Computed values

When chalcopyrite LiGaTe2 is calculated with r2SCAN meta-GGA, the highest Γ-point phonon frequency of the simulation cell is 310.7 1/cm. When a tetragonal RuNiAl2(110) slab (P4/mmm) (8.5 Å thin film) is calculated with vdW-DF-cx, the electronic density of states near the Fermi level (within about 0.2 eV) is 0.540 states/eV per atom. We ran DFT (PBEsol) on a neutral manganese antisite on the rhodium site in cubic MnRh2Ti (Fm-3m) (32-atom cell, μi = μi(pure element)) and found that its ΔEf is 1.24 eV. When a neutral Fe-on-Ni antisite (next to 8 Ni and 4 Pt) in FePtNi6 (P4/mmm) (32-atom cell) is calculated with DFT (PBEsol), the mean outward relaxation of the nearest neighbours around the defect is 0.001 Å and the greatest distance moved by any host atom is 0.007 Å. We ran DFT (PBEsol) on tetragonal ordered ZrSn0.5Ge0.5O4 (I-42m) and found that its atomic volume is 10.8 Å³/atom. When a rocksalt PbTe(001) slab (Fm-3m) (16.1 Å thin film) is calculated with PET-OMat-S (machine-learned potential), the surface energy per unit area is 0.14 J/m^2. When neutral interstitial tin in cubic ordered Sn0.25Si0.75C (P-43m) (32-atom cell, μi = μi(pure element)) is calculated with DFT (PBE), the ΔEf is 9.39 eV. We ran DFT (PBE) on the (100) surface of SnSiO4 (P-421m) (6.8 Å film) and found that its electron affinity is 5.62 eV. We ran DFT (PBE) on orthorhombic Fe7NiB4 (Amm2) and found that its D_calc is 7.591 g/cc, its mean distance to the closest neighbouring atom is 2.119 Å, its a-axis lattice constant is 4.227 Å, its lattice parameter b is 7.124 Å, its unit-cell parameter c is 7.161 Å and its average bond length from Ni to its 15 closest atoms is 2.494 Å. When an arsenic substitutional on silicon (next to 6 Ni and 4 Si) in orthorhombic ordered NiGe0.25Si0.75 (Pmm2) (dopant: As, 8.33%) is calculated with DFT (PBEsol), the electronic density of states near the Fermi level (within about 0.4 eV) is 0.351 states/eV per atom. We ran PBE+D3(BJ) on a two-dimensional crystal of monoclinic Sb2S3 (C2/m) (2 layers thick) and found that its computed band gap is 1.03 eV. When bulk Sb2S3 (stibnite, orthorhombic, Pnma) is measured, the band gap is 1.71 eV (powder, UV-vis reflectance). We ran DFT (PBE) on a trigonal MnFeTe2(11-20) slab (P-3m1) (4.1 Å thin film) and found that its electron work function is 4.95 eV. When a bcc Fe(001) slab (9.9 Å thin film) is calculated with DFT (PBEsol), the electron work function is 3.96 eV. Measurements on the (001) surface of Fe (Im-3m) find a work function of 4.67 eV ((001) face). We ran DFT (PBE) on a trigonal Pb2SnS2Se(11-20) slab (P3m1) (6.4 Å thin film) and found that its computed band gap is 0.55 eV. When Nb substituting for W (site 2 of 4) in W2SeTe3 (Pm) (25% Nb) is calculated with rev-vdW-DF2, the electronic density of states near the Fermi level (within about 0.4 eV) is 0.365 states/eV per atom. We ran DFT (PBE) on an orthorhombic MnFeCo2(010) slab (Immm) (6.1 Å thin film) and found that its spin polarization near the Fermi level is -53.67 % and its maximum spin magnetic moment on a single atom is 3.352 μ_B. When a neutral vacancy on the gallium sublattice (4-fold site) in inverse spinel MgGa2O4 (Imma) (28-atom supercell) is calculated with vdW-DF2, the net spin magnetic moment per cell is 3 μ_B and the maximum spin magnetic moment on a single atom is 0.641 μ_B. We ran PBE+D3 on cubic KRb2Bi (F-43m) and found that its E_f is -0.37 eV per atom. When orthorhombic ordered Sn0.5Ge0.5F2 (C2221) is calculated with DFT (PBE), the average high-frequency dielectric constant is 3.009 and the isotropically averaged refractive index n(λ → ∞) is 1.734. When a t-ZrO2(100) slab (10.7 Å thin film) is calculated with DFT-LDA, the E_vac − E_VBM is 5.95 eV. When orthorhombic AgLiS (Cmcm) is calculated with PBE+D3(BJ) (remark: doubtful: it includes the strain energy of another functional's geometry), the E_f is -0.68 eV per atom. When trigonal ordered PbS0.5Se0.5 (P3m1) is calculated with MACE-MPA-0 (machine-learned potential), the min. optical phonon freq. at Γ (imag. as negative) is 36.64 1/cm. When a corundum-type In2S3(0001) slab (5.9 Å thin film) is calculated with DFT-LDA, the E_vac − E_VBM is 6.09 eV. We ran PBE+D3(BJ) on a sheet of NbMoSe4 (Cm) (2 layers) and found that its mean distance to the closest neighbouring atom is 2.546 Å, its thickness between the outermost atoms is 9.643 Å and its average interlayer distance d is 6.220 Å.